Simulation summary

| compound | space group | case | method | computed smallest direct gap [eV] | experiment |
|---|---|---|---|---|---|
| PbZnSSe | P3m1 | on the lattice of PbCdSSe | LAK | 2.126 | - |
| hafnium(IV) oxide | Pbca | - | HSEsol | 5.825 | HfO2 (monoclinic, P21/c): smallest direct gap 5.61 eV (powder, 300 K, diffuse reflectance) |
| ScYAl2O6 | P-3m1 | - | DFT-HSE06 | 5.788 | - |
| Zr2TiSiO8 | I-4m2 | - | DFT-HSE06 | 5.228 | - |
| MgGeO2 | C2/m | at 20 GPa | HSE06@PBE | 3.896 | - |
| CuAu-ordered GaInP2 | - | at 1.5 GPa | GW (G0W0 from PBE) | 1.691 | Ga0.5In0.5P (alloy, F-43m) at ambient pressure: band gap 1.92 eV (298 K, totally disordered alloy, near 1:1 Ga:In) |
| B2Al5P2As5 | R3m | - | DFT-PBE | 0.379 | - |
| beta-trisilicon tetranitride | - | +3% shear strain between [11-20] and [1-100] | HSE06@PBE | 6.029 | unstrained Si3N4 (Fd-3m): band gap 4.85 eV (powder, soft X-ray emission and absorption) |
| Sn2SiGeO8 | Pmmm | - | HSEsol | 2.797 | - |
| Li2TaNbO6 | R-3 | at 6 GPa | HSE06@PBE | 4.934 | - |
| Ba2CdGe2O7 | P-421m | on the lattice of Ba2ZnGe2O7 | DFT (LDA) | 3.051 | - |
| bulk Janus 3R-MoSSe | - | +1% uniaxial strain along [11-20] | LDA (VWN) | 1.623 | - |
| YAlO3 | R-3c | on the lattice of LaAlO3 | DFT-r2SCAN | 5.673 | - |
| NaTaS3 | R3m | at 2 GPa | PBE0@PBE | 3.139 | - |
| 2H-MoTe2 | P63/mmc | - | LDA (VWN) | 1.020 | smallest direct gap 1.06 eV (roughly, as the A exciton's energy, at an unstated temperature, by spectroscopic ellipsometry, on exfoliated multilayer flakes) |
| HfZr2TiO8 | Pm | -1% uniaxial strain along [001] | DFT-PBE | 3.673 | - |
| t-elemental selenium | - | +0.5% biaxial strain in the (0001) plane | vdW-DF-cx | 0.461 | unstrained Se (P3221): smallest direct gap 1.95 eV (at an unstated temperature) |
| GaAl2As2P | Cm | +3.6% uniaxial strain along [100], other dimensions held | HSE06@PBE | 1.949 | - |
| Si2GeSn | P-4m2 | +1.5% biaxial strain in the (001) plane | DFT-HSE06 | 0.624 | - |
| AuGaI4 | C2/m | at 3 GPa | HSE06+D3(BJ) | 1.272 | - |
| γ-InSe | R3m | +0.75% uniaxial strain along [11-20] | PBE+D3(BJ) | 0.250 | unstrained InSe (rhombohedral, R3m): smallest direct gap 1.35 eV |
| NaCuClI | R3m | at 2 GPa | DFT-PBE | 1.640 | - |
| GaAl3As4 | Amm2 | +2.4% biaxial strain in the (100) plane | WC | 0.719 | unstrained Ga0.25Al0.75As (alloy, F-43m): smallest direct gap 2.42 eV (300 K, Schottky barrier photoresponse) |
| wurtzite CdSe | P63mc | - | DFT-r2SCAN | 1.083 | band gap 1.74 eV (300 K) |
| MgZnTe2 | P3m1 | +2.4% biaxial strain in the (0001) plane | PBE+D3 | 1.240 | - |
| titanium(IV) oxide | P42/mnm | on the lattice of SnO2 | DFT-HSE06 | 2.804 | unstrained TiO2 (rutile, P42/mnm): smallest direct gap 3.2 eV |
| inverse spinel magnesium gallium oxide | Imma | - | DFT-PBE | 2.460 | - |
| GeSi5N8 | Pm | +2.25% biaxial strain in the (001) plane, other dimensions held | DFT (LDA) | 3.876 | - |
| matlockite (PbFCl) | P4/nmm | -3% biaxial strain in the (100) plane, other dimensions held | HSE06@PBE | 4.543 | unstrained PbFCl (P4/nmm): optical gap 4.59 eV (single crystal, transmission edge) |
| Pb8S2Se3Te3 | Pmm2 | - | DFT-PBE | 0.662 | - |
| Sn2AsBr | Pmn21 | - | DFT-HSE06 | 1.093 | - |
| PbSi2N4 | P21/m | - | HSE06@PBE | 2.276 | - |